Computed values

Au1 Cd8 Te32 Zn23 (P-42m) by r²SCAN+rVV10 -> bulk modulus K 50 GPa
Bi1 Sb3 Te6 (R3m) by r²SCAN+D4 -> bulk modulus K 27 GPa [expt.: Bi0.5Sb1.5Te3 (alloy, R-3m): bulk modulus 43.7 GPa (initial sample before powdering, 4 mass% excess Te, ultrasonic)]
B1 Ge1 Ni4 (P2$_1$/m) by r2SCAN -> bulk modulus K 203 GPa
S1 Sb3 Zr5 (P6$_3$/mcm) by r2SCAN -> bulk modulus K 123 GPa
Hf1 O4 Ti1 (P-42$_1$m) by r2SCAN -> bulk modulus K 225 GPa [expt.: Hf1 O4 Ti1 (columbite-type (alpha-PbO2), disordered cations, Pbcn): bulk modulus 147 GPa (ceramic, 300 K, high-pressure x-ray diffraction)]
Ni1 Si3 Sm1 (Cmmm) by r2SCAN -> bulk modulus K 125 GPa
Br6 Cr1 Ti1 (P-31c) by r²SCAN+rVV10 -> bulk modulus K 18 GPa
Co2 O16 P5 (P2/c) by r2SCAN -> bulk modulus K 58 GPa
Al1 In1 O4 Zn1 (R3m) by r2SCAN -> bulk modulus K 187 GPa
Bi1 Ga2 Sb1 (I-42d) by r2SCAN -> bulk modulus K 47 GPa
Mg1 O4 Sn1 Zn1 (P4$_1$22) by r²SCAN+rVV10 -> bulk modulus K 160 GPa
Cs2 S1 Se1 (Imm2) by r2SCAN -> bulk modulus K 12 GPa
Bi7 Ga16 Mn1 S32 (I4) by r2SCAN -> bulk modulus K 26 GPa
Fe1 Sb1 Te1 (P2$_1$/c) by r²SCAN+rVV10 -> bulk modulus K 110 GPa
Ba5 Fe4 La2 O15 Sr1 (Cc) by r²SCAN+U -> bulk modulus K 94 GPa
Pd5 Si1 (C2/m) by PBEsol -> bulk modulus K 197 GPa
O1 Ti2 Zr1 (Cmmm) by r²SCAN+rVV10 -> bulk modulus K 155 GPa
Ca8 Mo15 O32 W1 (C2) by r²SCAN+U -> bulk modulus K 143 GPa
Ag1 B1 Hg2 Se4 (Pmn2$_1$) by r²SCAN+rVV10 -> bulk modulus K 57 GPa
Au3 In20 Se32 Ti1 (Fmm2) by r²SCAN+rVV10 -> bulk modulus K 31 GPa
Sr2CdZn3 (Cm) by r2SCAN -> bulk modulus K 38 GPa
Mg1 Na2 Sn1 (P6$_3$/mmc) by r2SCAN -> bulk modulus K 26 GPa
Ag1 Co1 F6 (P-1) by r²SCAN+U -> bulk modulus K 28 GPa
Ru1 W31 (Fm-3m) by r2SCAN -> bulk modulus K 317 GPa
Ca1 Mg1 P2 Sr1 (Cmc2$_1$) by r²SCAN+rVV10 -> bulk modulus K 50 GPa
NaFeN (P63mc) by r2SCAN -> bulk modulus K 62 GPa
B1 Mg8 Pt4 (Fd-3m) by r2SCAN -> bulk modulus K 93 GPa
Bi1 La1 Y1 (P4/nmm) by r2SCAN -> bulk modulus K 54 GPa
S2 Te1 Y4 (R-3m) by r²SCAN+rVV10 -> bulk modulus K 74 GPa
Mg2 S3 Zn1 (Cc) by r²SCAN+rVV10 -> bulk modulus K 67 GPa
Rh7Ga (Fm-3m) by r2SCAN -> bulk modulus K 263 GPa
Ir3 Li1 (Imm2) by r2SCAN -> bulk modulus K 267 GPa